Calculated properties

MACE-MPA-0 (machine-learned potential) predicts that ordered CsO3Br0.5Cl0.5 [Cm, no. 8] has a formation enthalpy of -0.90 eV/atom.
PBEsol predicts that Fe2PtNi [Pmmm, no. 47] has a formation enthalpy of -0.12 eV/atom.
PBEsol gives K4NaCl5 [I4/m] a formation enthalpy of -1.96 eV/atom.
r2SCAN gives 2H-AgCoO2 [P63/mmc, no. 194] (remark: doubtful: it includes the strain energy of another functional's geometry) a formation enthalpy of -1.00 eV/atom.
r2SCAN+D3(BJ) gives a free-standing 2D crystal of BiTeCl [P63mc, no. 186] (1L) (remark: doubtful: it includes the strain energy of another functional's geometry) a formation enthalpy of -0.61 eV/atom.
r2SCAN gives HfTa5N6 [C2/m, no. 12] (remark: doubtful: it includes the strain energy of another functional's geometry) a formation enthalpy of -1.17 eV/atom.
RPBE gives NaAgPdH4 [I-4m2, no. 119] a formation enthalpy of 0.03 eV/atom.
r2SCAN gives AgAu [P4/mmm, no. 123] (remark: doubtful: it includes the strain energy of another functional's geometry) a formation enthalpy of -0.07 eV/atom. As measured, Ag0.5Au0.5 (alloy, Fm-3m) has a formation enthalpy of -0.95 kcal/mol (solid solution).
optB88-vdW predicts that Pb3SO6 [P21/m, no. 11] (remark: doubtful: it includes the strain energy of another functional's geometry) has a formation enthalpy of -1.44 eV/atom. As measured, it has a formation enthalpy of -334.4 kcal/mol (298 K).
r2SCAN predicts that ordered MgSi0.5Ge0.5P2 [I-4, no. 82] has a formation enthalpy of -0.46 eV/atom.
r2SCAN gives In2GaSb3 [P3m1, no. 156] (remark: doubtful: it includes the strain energy of another functional's geometry) a formation enthalpy of -0.22 eV/atom.
SevenNet-l3i5 (machine-learned potential) gives SrEuTi2O6 [Fm-3m] a formation enthalpy of -3.14 eV/atom.
PET-OMat-S+D3(BJ) (machine-learned potential) gives ordered In0.5Sc0.25Al0.25N [Cm, no. 8] a formation enthalpy of -0.79 eV/atom.
PET-OMat-S+D3(BJ) (machine-learned potential) gives AgInAsI [R3m, no. 160] a formation enthalpy of -0.23 eV/atom.
PBEsol gives Tl2Te5 [I4/m, no. 87] a formation enthalpy of -0.02 eV/atom.
PBEsol predicts that ordered Sn0.5Ge0.5F2 [C2221, no. 20] has a formation enthalpy of -2.17 eV/atom.
PBEsol gives CoSi [Pnma, no. 62] a formation enthalpy of -0.60 eV/atom. Experiment gives CoSi (P213) a formation enthalpy of -100.8 kJ/mol (298 K).
PET-MAD-S 1.6 (machine-learned potential) gives Cs2PbSnBr4Cl2 [I4/mmm] a formation enthalpy of -1.60 eV/atom.
r2SCAN+D4 predicts that ordered Sb2S1.5Se1.5 [Pmc21, no. 26] (remark: doubtful: it includes the strain energy of another functional's geometry) has a formation enthalpy of -0.31 eV/atom.
PBE+D3(BJ) gives beta-Sn3N4 [P63/m] (remark: doubtful: it includes the strain energy of another functional's geometry) a formation enthalpy of 0.21 eV/atom.
SevenNet-l3i5 (machine-learned potential) predicts that LuZrPt2Au2 [Cm, no. 8] has a formation enthalpy of -0.97 eV/atom.
SevenNet-l3i5 (machine-learned potential) gives delta′-Ti2N [I41/amd, no. 141] a formation enthalpy of -1.36 eV/atom. Experimentally, Ti2N (P42/mnm) has a formation enthalpy of -397.4 kJ/mol, or -1.373 eV/atom (handbook value quoted as experimental).
PBEsol gives C54 TiSi2 [Fddd, no. 70] a formation enthalpy of -0.67 eV/atom. Experimentally, it has a formation enthalpy of -171 kJ/mol (solute-solvent drop calorimetry).
MACE-MPA-0 (machine-learned potential) predicts that ordered Ta0.5Nb0.5C [Pm, no. 6] has a formation enthalpy of -0.12 eV/atom.
r2SCAN predicts that La2YScO6 [Cm, no. 8] has a formation enthalpy of -3.67 eV/atom.
MACE-MPA-0 (machine-learned potential) predicts that SnSb [I-4m2, no. 119] has a formation enthalpy of 0.03 eV/atom.
PBE+D3(BJ) gives a free-standing 2D crystal of ordered W0.5Mo0.5STe [Pm, no. 6] (1L) a formation enthalpy of -0.45 eV/atom.
optB86b-vdW gives TiTaGe2Si2 [C2] (remark: doubtful: it includes the strain energy of another functional's geometry) a formation enthalpy of -0.41 eV/atom.
MACE-MPA-0 (machine-learned potential) predicts that ordered Mo0.5W0.5Si2 [Cmmm, no. 65] has a formation enthalpy of -0.44 eV/atom.
PBEsol predicts that RbAuI3 [C2/m, no. 12] has a formation enthalpy of -0.85 eV/atom.
PET-MAD-S 1.6 (machine-learned potential) predicts that ordered PbSe0.375S0.125Te0.5 [I4/mmm, no. 139] has a formation enthalpy of -0.56 eV/atom.
PBEsol gives ordered Na0.5Li0.5Ta0.5Nb0.5O3 [R3, no. 146] a formation enthalpy of -2.68 eV/atom.